Calculated properties

With DFT-PBE, we obtain for In₂Al₂AsSb₃ (space group R3m) a V/N of 31.7 A^3/atom.
With DFT-PBE, we obtain for TiNbRu₂ (space group Fm3̄m) (pressurized to 10 GPa) (remark: doubtful) an electronic density of states near the Fermi level (within about 0.2 eV) of 0.833 states/eV per atom.
With PBEsol0, we obtain for Sc₄AlGaN₆ (space group C2/m) ((001) in-plane biaxial strain of +0.8%) a computed lowest direct bandgap of 3.352 eV.
Calculations on TaNb2Ru9 (space group P4/mmm) with PET-MAD-S 1.6 (machine-learned potential) yield a Hill-averaged shear modulus GH of 86.31 GPa, an isotropic Young's modulus in the Voigt–Reuss–Hill (VRH) scheme of 231.2 GPa, a second-order elastic constant C11 of 290.6 GPa, a second-order elastic constant C12 of 213.8 GPa, a second-order elastic constant C13 of 215.4 GPa and a second-order elastic constant C33 of 291.0 GPa.
With PET-OMAD-S (machine-learned potential), we obtain for TaSiC₂ (space group P3m1) a lowest zone-centre optic mode frequency (negative when imaginary) of 44.86 cm⁻¹.
Calculations on silver(I) metaphosphate (space group Fd3̄m) with DFT-PBE yield a computed band-gap energy of 0.28 eV.
With rVV10, we obtain for Cd₅Ge₃O₈ (space group Cm) a mean Cd-site bond distance (CN = 4) of 2.280 angstrom.
With PET-OMAD-S+D3(BJ) (machine-learned potential), we obtain for ordered Mg₀.₅Zn₀.₅Se (space group R3m) a Hill-averaged shear modulus GH of 18.49 GPa, an isotropic Young's modulus in the Voigt–Reuss–Hill (VRH) scheme of 50.07 GPa, a second-order elastic constant C11 of 87.37 GPa, a second-order elastic constant C12 of 43.87 GPa, a second-order elastic constant C13 of 38.90 GPa and a second-order elastic constant C33 of 97.67 GPa.
Calculations on AuCrO2 (space group C2/m) with PET-OMat-S (machine-learned potential) (remark: doubtful: it relaxed to a cell whose proportions differ from the given one's by over 8%) yield a V/N of 12.6 A^3/atom.
With DFT-r2SCAN, we obtain for LaSc2S4Br (space group P4/mmm) a hole effective mass mh* harmonically averaged over directions of 0.624 mₑ, a Hill-averaged shear modulus GH of 16.81 GPa, an isotropic Young's modulus in the Voigt–Reuss–Hill (VRH) scheme of 45.91 GPa, a second-order elastic constant C11 of 92.88 GPa and a second-order elastic constant C12 of 60.29 GPa.
Calculations on ordered Mo₀.₅W₀.₅O₃ (space group P4/mmm) ((001) in-plane biaxial strain of +1.5%) with DFT-PBE yield a computed lowest direct bandgap of 0.163 eV.
With DFT-PBEsol, we obtain for Ba₄BiSb (space group Cmcm) an electronic density of states near the Fermi level (within about 0.4 eV) of 0.553 states/eV per atom and a ΔE relative to the I4mm configuration of 0.572 meV per atom.
Calculations on scandium orthoniobate (space group P4̄m2) (with the lattice vectors of YNbO₄) with DFT-r2SCAN yield a computed lowest direct bandgap of 2.391 eV. Measurements on ScNbO4 (P2/c) find an optical gap of 4.8 eV (from a fit with excitons, not a Tauc plot, at room temperature, by diffuse reflectance, on a powder).
With DFT-PBE, we obtain for La₂LuAlO₆ (space group R3̄) (remark: doubtful) an electron effective mass m* of 4.06 mₑ.
Calculations on nickel monoboride (space group P6₃/mmc) (with the lattice vectors of RhB) with DFT-PBEsol yield a net magnetic moment μ of 0.00 μ_B/atom.
With PET-OMAD-S (machine-learned potential), we obtain for ordered AlP₀.₅As₀.₅ (space group Pmn2₁) an enthalpy of formation of -0.50 eV per atom.
Calculations on CoAuSi₄ (space group R3̄m) ((101̄0) in-plane biaxial strain of +0.8%) with DFT-PBE yield a V/N of 15.5 A^3/atom.
With DFT-PBEsol, we obtain for Fe₂PtPd₃Ni₂ (space group Pmm2) ((001) in-plane biaxial strain of -0.8%) a V/N of 12.9 A^3/atom.
Calculations on Pt4SiGe3 (space group Pm) with DFT-PBE yield a mass per unit volume of 12.90 g/cm3, an average nearest-neighbor distance of 2.488 angstrom, a length of lattice vector a of 5.799 angstrom, a b of 3.704 angstrom, a lattice parameter c of 6.150 angstrom and a ∠(a, c) of the conventional cell of 90.16 deg.
Calculations on Bi₇Sb (space group R3m) (uniaxial strain ∥ [0001]: -1%) with DFT-r2SCAN yield a V/N of 35.9 A^3/atom.
With DFT-PBEsol, we obtain for CoAgAl (space group I4mm) a V/N of 13.4 A^3/atom.
With DFT-PBEsol, we obtain for TaMoZr₂Si₄ (space group Pmmm) (pressurized to 2.5 GPa) a length of lattice vector a of 3.641 angstrom, a b of 4.593 angstrom, a lattice parameter c of 7.558 angstrom, a mass per unit volume of 7.512 g/cm3, an average nearest-neighbor distance of 2.592 angstrom and a mean Mo-site bond distance (CN = 4) of 2.552 angstrom.
Calculations on Pt₂Ni₂GeSi₃ (space group Pm) ((001) in-plane biaxial strain of -1.6%) with PET-OMat-S (machine-learned potential) yield a V/N of 13.9 A^3/atom.
Calculations on Hf2GeSiSe2 (space group P-4m2) with PET-OMat-S (machine-learned potential) yield a V/N of 18.6 A^3/atom.
Calculations on AlCNi₃ (space group Pm3̄m) (uniaxial strain ∥ [110]: +4.5%) with DFT-PBE yield an electronic density of states near the Fermi level (within about 0.2 eV) of 0.432 states/eV per atom.
With DFT-PBEsol, we obtain for a freestanding sheet of tungsten(IV) telluride (under an in-plane biaxial strain of -0.8%) an ionization energy of 4.73 eV.
Calculations on InGaY₂N₄ (space group P4̄2m) with GW (G0W0@PBE) yield a computed band-gap energy of 1.02 eV.
With DFT-PBE, we obtain for KGaSe₂ (space group I4̄2d) a second-order elastic constant C44 of 13.45 GPa.
With DFT-PBEsol, we obtain for Sr₄MgZr₃O₁₀ (space group I4̄m2) an enthalpy of formation of -2.96 eV per atom.
With SevenNet-0 (machine-learned potential), we obtain for SiSnGe₂O₈ (space group P2/m) (remark: without LO-TO splitting) a highest phonon wavenumber at q = 0 (without LO–TO splitting) of 830 cm⁻¹.
With HSE06@PBE, we obtain for Ga3AlAs4 (space group Cm) a computed lowest direct bandgap of 1.473 eV. In the lab, Ga0.75Al0.25As (alloy, F-43m) shows a band gap of 1.81 eV (film, 300 K, direct, reflectivity).
With DFT-PBE, we obtain for 4H-Ge (space group P63/mmc) (+2.25% biaxial strain in the (0001) plane, other dimensions held) (remark: without LO-TO splitting) a highest phonon wavenumber at q = 0 (without LO–TO splitting) of 274 cm⁻¹. Measurements on unstrained Ge (diamond type, Fd-3m) find a highest zone-centre phonon of 301 cm⁻¹ (Raman scattering).